Calculated properties

According to DFT-PBEsol, a sheet of NbMoS3Se (+0.75% uniaxial strain along a shortest lattice vector) has a density of states within about 0.2 eV of the Fermi level of 0.461 states/eV per atom. According to r²SCAN+D3(BJ), HfZrS4 (hafnium zirconium sulfide) (P1) has an energy relative to the C2/m order with 33% unlike pairs of 0.202 meV/atom. According to r²SCAN+rVV10, W3MoSe8 (tungsten molybdenum selenide) (P-6m2) ([11-20] axis strained uniaxially by +2%) (remark: doubtful) has an electron effective mass of 0.59 electron masses. At the rVV10 level, TiPtSe4 (P2/m) shows a volume of 22.6 Å³ per atom. At the DFT-PBEsol level, SnPbSeTe (R3m) (pressure: 1 GPa) shows a lowest optical phonon at the zone centre (negative if imaginary) of 51.74 cm⁻¹. At the PBE+D3(BJ) level, ZrHfS3Se (P3m1) shows a lowest optical phonon at the zone centre (negative if imaginary) of 27.38 cm⁻¹. According to DFT-PBEsol, the Co-Pt-Ni compound Co3Pt2Ni3 (P-4m2) (under biaxial strain of +1% in the (001) plane) has a density of states within about 0.2 eV of the Fermi level of 1.247 states/eV per atom, a spin polarisation near the Fermi level of -65.17 %, a largest spin moment on one atom of 1.782 μB, an energy relative to the unstrained cell of 2.000 meV/atom and a mean in-plane stress, positive in tension of 2.912 GPa. According to PBE0, Cd6SSe5 (R3) has a computed band gap of 2.35 eV. According to PBE+D3(BJ), Mo4SSe7 (Pm) (+1.5% biaxial strain in the (001) plane) has a computed smallest direct gap of 1.131 eV. At the hybrid DFT (HSE06) level, cristobalite-type BPO4 (I-4) shows a computed smallest direct gap of 9.371 eV. When TiO2 (Pbca) is measured, the volume is 10.72 Å³/atom (diffraction). According to rigid-ion Morse (force field), brookite TiO2 (Pbca) has a volume of 10.8 Å³ per atom. At the PBE+U level, RhCr2P2O10 (P21/c) shows a lattice constant a of 6.481 Å, a lattice constant b of 7.417 Å, a lattice constant c of 7.326 Å and a β of the conventional cell of 91.20 °. According to PBE0@PBE, Zn3SiO5 (P4/nmm) (+1% (001) biaxial strain, out-of-plane dimension fixed) has a computed smallest direct gap of 4.071 eV. As measured, unstrained Co0.25Ni0.75 (alloy, Fm-3m) has a saturation moment per atom of 0.89 μB. At the WC level, CoNi3 (I4/mmm) (+3% uniaxial strain along [001], other dimensions held) shows a magnetic moment of 0.91 μB per atom. In experiments on YScO3 (phase not stated), the band gap is 5.8 eV (film, co-sputtered on Ge). At the DFT-PBE level, YScO3 (P3m1) shows a computed band gap of 3.58 eV. In experiments on unstrained ZnSe (wurtzite, P63mc), the band gap is 2.8 eV. According to HSE06@PBE, wurtzite ZnSe (P63mc) (under biaxial strain of +1% in the (0001) plane) has a computed band gap of 2.13 eV. According to AM05, Sc2S2Se (P-3m1) (remark: doubtful) has an electron effective mass of 1.30 electron masses. At the PET-OMat-S (machine-learned potential) level, InB3N4 (P-43m) shows a formation energy of -0.22 eV per atom. According to PBE+D3(BJ), Mo3ReS6Se2 (P3m1) has a lattice constant a of 3.189 Å, a lattice constant c of 24.21 Å, a density of 6.417 g/cm³ and a mean distance to the nearest neighbour of 2.419 Å. According to DFT-PBEsol, TiAlPbLaO6 (F-43m) has a volume of 11.4 Å³ per atom. At the PET-OMAD-S (machine-learned potential) level, Ga2AlAs3 (gallium aluminum arsenide) (Imm2) (under biaxial strain of -1.5% in the (001) plane) shows a volume of 22.4 Å³ per atom. At the DFT-PBE level, CdZn3O4 (cadmium zinc oxide) (Cm) shows a volume of 13.5 Å³ per atom. At the DFT (LDA) level, Sn2HfSiO8 (Cmm2) ([010] axis strained uniaxially by -0.75%) shows an electron effective mass of 0.32 electron masses. According to revPBE, Sr2HfFeO6 (Fm-3m) (no spin) has an energy relative to the ferromagnetic start of 599.0 meV per Fe atom.